GGA-PBE run on HgGeNAs [P3m1, #156] finished: ρ = 7.265 g cm⁻³, average nearest-neighbour interatomic distance = 2.130 Å, cell parameter a = 3.853 Å, cell parameter along the c axis = 6.438 Å, first-shell ⟨d⟩ at the Ge site = 1.835 Å
rev-vdW-DF2 run on ordered Ga0.5Al0.5P0.5Sb0.5 [R3m, #160] finished: ρ = 4.125 g cm⁻³, average nearest-neighbour interatomic distance = 2.459 Å, cell parameter a = 4.136 Å, cell parameter along the c axis = 20.33 Å, P-site bond length averaged over the 4 nearest neighbours = 2.461 Å
GGA-PBE run on cubic Laves phase NbCr2, +3% biaxial strain in the (001) plane finished: ρ = 7.676 g cm⁻³, average nearest-neighbour interatomic distance = 2.563 Å, shortest bond length from Cr to its first coordination sphere = 2.444 Å, distance from Cr to its farthest first-shell neighbor = 2.527 Å, (001) out-of-plane strain = -3.934 %; vs experiment: unstrained NbCr2 (Fd-3m): density = 7.76 g/cm³
rVV10 run on PtSiCSn [P3m1] finished: ρ = 8.779 g cm⁻³, average nearest-neighbour interatomic distance = 2.189 Å, cell parameter a = 3.296 Å, cell parameter along the c axis = 21.35 Å, first-shell ⟨d⟩ at the Pt site = 2.820 Å
GGA-PBEsol run on NaZn4As3 [P4/mmm, #123] finished: ρ = 5.221 g cm⁻³, average nearest-neighbour interatomic distance = 2.620 Å, cell parameter a = 4.062 Å, cell parameter along the c axis = 9.819 Å, Na-site bond length averaged over the 20 nearest neighbours = 3.709 Å
LDA run on MoW3 [Fm-3m] finished: ρ = 17.61 g cm⁻³, average nearest-neighbour interatomic distance = 2.707 Å, cell parameter a = 6.251 Å, Mo-site bond length averaged over the 8 nearest neighbours = 2.707 Å
GGA-PBEsol run on LiNi2Sn [Fm-3m, #225] finished: ρ = 7.791 g cm⁻³, average nearest-neighbour interatomic distance = 2.562 Å, cell parameter a = 5.917 Å, Ni-site bond length averaged over the 8 nearest neighbours = 2.562 Å; vs experiment: a = 5.963 Å (diffraction)
GGA-PBEsol run on ordered In0.2Ga0.4Al0.4P [R3m, #160] finished: ρ = 3.617 g cm⁻³, average nearest-neighbour interatomic distance = 2.374 Å, cell parameter a = 3.914 Å, cell parameter along the c axis = 48.08 Å, P-site bond length averaged over the 4 nearest neighbours = 2.400 Å
GGA-PBEsol run on Mn2PCl [P3m1, #156], spins alternating (11-20) planes finished: ρ = 5.062 g cm⁻³, average nearest-neighbour interatomic distance = 2.240 Å
r²SCAN run on CdGeBi2 [I-42d] finished: ρ = 7.186 g cm⁻³, average nearest-neighbour interatomic distance = 2.796 Å, cell parameter a = 6.623 Å, cell parameter along the c axis = 12.71 Å, Bi-site bond length averaged over the 4 nearest neighbours = 2.831 Å
LDA run on BaFe2S3 [Cmcm, #63] finished: ρ = 5.243 g cm⁻³, average nearest-neighbour interatomic distance = 2.286 Å, cell parameter a = 8.480 Å, b-axis lattice constant = 10.20 Å, cell parameter along the c axis = 5.056 Å, first-shell ⟨d⟩ at the S site = 2.116 Å
GGA-PBE run on Cs2YAgF6 [Fm-3m], +3% biaxial strain in the (110) plane finished: ρ = 4.506 g cm⁻³, average nearest-neighbour interatomic distance = 2.429 Å, shortest bond length from Ag to its first coordination sphere = 2.501 Å, distance from Ag to its farthest first-shell neighbor = 2.644 Å, (110) out-of-plane strain = -3.208 %
GGA-PBEsol run on LiCS2 [P21/c] finished: ρ = 2.050 g cm⁻³, average nearest-neighbour interatomic distance = 1.834 Å, cell parameter a = 3.669 Å, b-axis lattice constant = 7.345 Å, cell parameter along the c axis = 9.985 Å, lattice angle β of the conventional cell = 90.93 °
GGA-PBEsol run on Ta4V2C3N3 [P-62m] finished: ρ = 12.23 g cm⁻³, average nearest-neighbour interatomic distance = 2.160 Å, cell parameter a = 5.035 Å, cell parameter along the c axis = 5.589 Å, V-site bond length averaged over the 6 nearest neighbours = 2.143 Å
GGA-PBE run on Co2AlSb [Pmn21] finished: ρ = 7.782 g cm⁻³, average nearest-neighbour interatomic distance = 2.488 Å, cell parameter a = 3.991 Å, b-axis lattice constant = 5.482 Å, cell parameter along the c axis = 5.201 Å, first-shell ⟨d⟩ at the Co site = 2.625 Å
GGA-PBEsol run on ZrGeSiN4 [Pm, #6] finished: ρ = 4.611 g cm⁻³, average nearest-neighbour interatomic distance = 1.826 Å, cell parameter a = 7.760 Å, b-axis lattice constant = 3.141 Å, cell parameter along the c axis = 7.989 Å, lattice angle β of the conventional cell = 113.5 °